DFT results

compound & space group & system & observed & theory & remark & result \\
\hline
cubic CuO6Sr2V & No. 225 & - & - & DFT (r2SCAN) & - & heat of formation -2.4 eV/atom \\
tetragonal Nb7S2 & No. 139 & - & - & r2SCAN+D4 & - & calculated density 7.57 g/cm³; decomposition energy (negative if stable) 42 meV per atom; N(E_F) 0.85 per eV per atom \\
triclinic BCu5GaGe5O18 & No. 1 & - & - & r2SCAN+U & - & G-modulus 26 GPa; Young's modulus 69 GPa \\
tetragonal BaBi2Ga6Ir8 & No. 123 & - & - & DFT (r2SCAN) & - & bulk modulus B 116 GPa \\
tetragonal CuGaMg2Se4 & No. 121 & - & - & DFT (r2SCAN) & - & G-modulus 22 GPa; Young's modulus 59 GPa \\
AsS3 & P321 & - & - & r2SCAN+rVV10 & - & volume 29 Å³/atom \\
hexagonal C6Li & No. 191 & - & - & DFT (r2SCAN) & - & heat of formation 0.0 eV/atom \\
orthorhombic BiLi2Rb(001) surface & No. 59 & - & - & r2SCAN+rVV10 & - & surface energy 0.3 J m-2 \\
orthorhombic BCuS2 & No. 33 & - & - & DFT (r2SCAN) & - & decomposition energy (negative if stable) -12 meV per atom \\
monoclinic Ag4AsHg4O16V3 & No. 5 & - & - & DFT (r2SCAN) & - & calculated density 7.05 g/cm³ \\
hexagonal Nb2Si & No. 180 & - & - & DFT (PBEsol) & - & average vacancy-set energy 2.89 eV \\
trigonal HfMn2O6(10-11) surface & No. 162 & - & - & DFT (r2SCAN) & - & ionization energy 6.7 eV \\
tetragonal KSiTe2 & No. 114 & - & - & r2SCAN+rVV10 & - & weighted surface energy of the Wulff shape 0.19 J m-2; flatness of the equilibrium crystal habit 1; elongation of the Wulff shape 1.63; E_form (5 nm NP) -0.510 eV/atom \\
monoclinic Na6O8Ti & No. 11 & - & - & DFT (r2SCAN) & - & bulk modulus B 36 GPa \\
Ni3Pt2Ga10 & P4/mbm & - & - & DFT (r2SCAN) & with spin-orbit coupling & decomposition energy (negative if stable) 41 meV per atom \\
CsAuSn15Te15 & P1 & - & - & DFT (r2SCAN) & - & bulk modulus B 21 GPa \\
BaCa7Mn15BeP16 & P3m1 & - & - & hybrid DFT (HSE06) & - & largest atomic magnetic moment 4.21 μB; saturation magnetisation μ_0M_s 0.07 T \\
rhombohedral Ba9O2Pd6(10-11) surface & No. 148 & - & - & DFT (PBEsol) & - & work function Φ 2.4 eV \\
orthorhombic B4NdOs & No. 55 & neutral point defect v_Nd & - & DFT (r2SCAN) & 4f moments left out & change in net spin moment caused by a single vacancy 0.00 μB \\
rhombohedral CsIn4Ni3 & No. 166 & - & - & r2SCAN+rVV10 & - & bulk modulus B 34 GPa \\
Cs2Cu2TiGeS6 & C2 & - & - & r2SCAN+rVV10 & - & calculated density 3.80 g/cm³; decomposition energy (negative if stable) 61 meV per atom; cohesive energy 4.12 eV/atom \\
triclinic Cl38FHK8PbSn7Sr8 & No. 1 & - & - & r2SCAN+rVV10 & - & heat of formation -2.1 eV/atom \\
Na9Ag3BiNb3O16 & R3m & - & - & hybrid DFT (HSE06) & - & calculated E_gap 1.3 eV \\
Ir & P-3m1 & - & Ir (Fm-3m): volume = 14.15 Å³/atom (diffraction) & DFT (r2SCAN) & - & volume 14 Å³/atom \\
orthorhombic In2Te & No. 71 & - & - & DFT (PBEsol) & - & volume 33 Å³/atom \\
hexagonal GaLa3S6SeZn & No. 173 & - & - & hybrid DFT (HSE06) & - & calculated E_gap 3.0 eV \\
orthorhombic Cr2KTe4 & No. 59 & - & - & r2SCAN+rVV10 & the magnetic order is undecided & total magnetic moment per atom 0.8 μ_B/atom \\
monoclinic Cl3Ho2O & No. 12 & - & - & r2SCAN+rVV10 & 4f moments left out & total magnetic moment per atom 0.0 μ_B/atom \\
triclinic MoPS8Se8Si6 & No. 1 & - & - & hybrid DFT (HSE06) & - & calculated E_gap 1.4 eV \\
orthorhombic RhS6Sc3 & No. 22 & - & - & the Wannier-Mott model (on r2SCAN's masses and permittivity) & by the Wannier-Mott model & calculated E_b of the optical-gap exciton 0.09 eV \\
hexagonal AlB4Re2Ti3 & No. 194 & - & - & DFT (r2SCAN) & - & total magnetic moment per atom 0.0 μ_B/atom \\
ScIrH6 & R-3m & - & - & DFT (r2SCAN) & - & total magnetic moment per atom 0.0 μ_B/atom \\